Simulation summary

stishovite (SiO2) (P42/mnm), (001) surface, 16.2 Å film | HSE06@PBE | theoretical minimum direct energy gap 4.401 eV [observed: bulk SiO2 (P42/mnm): optical gap 8.75 eV (single crystal, 290 K, optical absorption threshold)]
GaIn4AlSe6, free-standing 2D crystal | HSE03 (remark: doubtful) | VBM depth below vacuum 6.2 eV
ordered Hf0.5Ti0.5Si (Pmc21), (0 1 0)-oriented surface, 10.2 Å film | vdW-DF-cx | work function φ 3.7 eV
ordered MoS1.5Te0.5 (P3m1), neutral missing molybdenum atom (v_Mo) (next to 3 S and 3 Te), 24-atom cell, from the pure elements | RPBE (remark: doubtful: it includes the strain energy of another functional's geometry) | energy of formation 3.4 eV